First-principles data

According to LDA, CdO (F$\bar{4}$3m) (+1% equibiaxial strain in (110)) has an elastic strain energy of 1.079 meV atom⁻¹ and an average in-plane normal stress (+ tensile, − compressive) of 1.109 GPa.
According to PBEsol, TiCuW$_{2}$ (R3m) (keeping the TiCuAl$_{2}$ lattice) has a mean nearest-neighbor separation of 2.670 angstrom and an average of the 12 shortest interatomic distances from the W site of 2.789 angstrom.
Experimentally, CdP2 (P43212) has a = 5.283, c = 19.808 Å (diffraction). Experimentally, CdP2 (tetragonal) has a density of 4.19 g/cm³. According to r²SCAN, β-CdP$_{2}$ has an a of 5.311 angstrom, a c of 19.85 angstrom, a mass per unit volume of 4.136 g cm⁻³, a mean nearest-neighbor separation of 2.294 angstrom and a smallest separation between any cadmium atom and another atom of 2.553 angstrom.
According to PBE, In3GaN4 (P3m1) has a ΔE relative to Pm of 17.00 meV atom⁻¹.
In the lab, unstrained NiCl2 (R-3m) shows a volume of 20.31 Å³/atom (diffraction). According to rev-vdW-DF2, CdCl2-type NiCl2 (R-3m) (+2% biaxial strain in the (0001) plane) has an atomic volume of 19.9 Å^3/atom.
At the PET-OMat-S+D3(BJ) (machine-learned potential) level, ordered InSe$_{0.25}$S$_{0.75}$ (Pm) (+1.2% shear, axes [001] and [010]) shows an elastic strain energy of 0.186 meV atom⁻¹ and a shear stress component of 0.188 GPa.
In the lab, NiAs (P63/mmc) shows a = 3.609, c = 5.019 Å (niccolite) and a density of 7.57 g/cm³ (niccolite, 273 K). According to PBE, nickeline (NiAs) (P6$_{3}$/mmc) has an a of 3.650 angstrom, a c of 5.042 angstrom, a mass per unit volume of 7.628 g cm⁻³, a mean nearest-neighbor separation of 2.456 angstrom, a minimum first-shell distance around As of 2.456 angstrom and a distance from As to its farthest first-shell neighbor of 2.456 angstrom.
At the PBE0@PBE level, GeBiSb$_{3}$Te$_{7}$ (P3m1) (-1.5% equibiaxial strain in (0001)) (remark: doubtful: the step to a band edge, which was taken from another method's bands, may not hold here) shows a calculated band gap of 1.19 eV.
In the lab, unstrained SiC (15R, R3m) shows a band gap of 3.0 eV (indirect). According to PBEsol, 15R-SiC (+1% uniaxial deformation along [0001]) has a calculated band gap of 1.80 eV.
According to HSE06@PBE, NaAgS (Pnma) (at 8 gigapascals) has a calculated E$_{g}$^dir of 1.266 eV.
Experimentally, unstrained TiO2 (anatase, I41/amd) has a smallest direct gap of 3.5 eV. According to GFN1-xTB (tight binding), anatase TiO2 (I41/amd) (+2% uniaxial strain along [110], other dimensions held) has a calculated E$_{g}$^dir of 1.748 eV.
As measured, WSi2 (I4/mmm) has a bulk modulus of 222 GPa. At the PET-OMat-S (machine-learned potential) level, hexagonal WSi$_{2}$ (P6$_{4}$22) shows a bulk elastic modulus of 214 GPa.